Simulation summary

V5Ge3C (P63/mcm); DFT (r2SCAN); cell volume per atom: 12.7 Å³/atom
niobium carbide Nb2C3 (I-43d); DFT (r2SCAN); density ρ: 7.18 g/cc; energy relative to competing phases: 632 meV atom⁻¹; E_coh: 7.02 eV atom⁻¹; total density of states (TDOS) at EF: 0.56 per eV per atom
strontium rhenium nitride SrRe2N4 (Cmm2); hybrid DFT (HSE06); calculated minimum vertical gap between the valence and conduction bands: 1.41 eV
cesium lutetium iodide CsLuI4 (I-4); hybrid DFT (HSE06); calculated minimum vertical gap between the valence and conduction bands: 4.74 eV
LiAlSiI8 (P2_13); hybrid DFT (HSE06); calculated minimum vertical gap between the valence and conduction bands: 3.61 eV
AgAlS2 (P3m1); hybrid DFT (HSE06); calculated energy band gap: 2.85 eV; vs measured: AgAlS2 (chalcopyrite, I-42d): band gap 3.13 eV
cesium bismuth indium iodide Cs2BiInI6 (I4/m); DFT (r2SCAN); cell volume per atom: 49.2 Å³/atom
Ruddlesden–Popper Sr3V2O7 (I4/mmm); r2SCAN+U; total magnetic moment per atom: 0.00 μB per atom
thallium titanium oxide Tl2TiO3 (Pnma); DFT (r2SCAN); total magnetic moment per atom: 0.00 μB per atom
lithium manganese arsenide LiMnAs (Pnma); r2SCAN+rVV10; E_f: -0.67 eV atom⁻¹
LiMgVO4 (Cmcm); r2SCAN+rVV10; density ρ: 3.27 g/cc; energy relative to competing phases: -5 meV atom⁻¹; E_coh: 5.59 eV atom⁻¹
SrCrHO2 (P4/mmm); DFT (r2SCAN); maximum local moment m_max: 2.12 μB; spontaneous magnetization: 0.00 T; FM stabilisation energy against the most favourable competing order: -186 meV per magnetic atom
potassium palladium telluride KPd2Te3 (R-3m); DFT (r2SCAN); total magnetic moment per atom: 0.00 μB per atom
LuTaCS (R3m); DFT-PBE; cell volume per atom: 14.9 Å³/atom
calcium manganese technetium oxide CaMnTc2O6 (Pmn2_1); r2SCAN+U; density ρ: 5.75 g/cc; energy relative to competing phases: 18 meV atom⁻¹
BaB2O4 (BBO) (P-1); DFT (r2SCAN); cell volume per atom: 12.0 Å³/atom; vs measured: BaB2O4 (R3c): volume 13.66 Å³/atom (163 K, diffraction)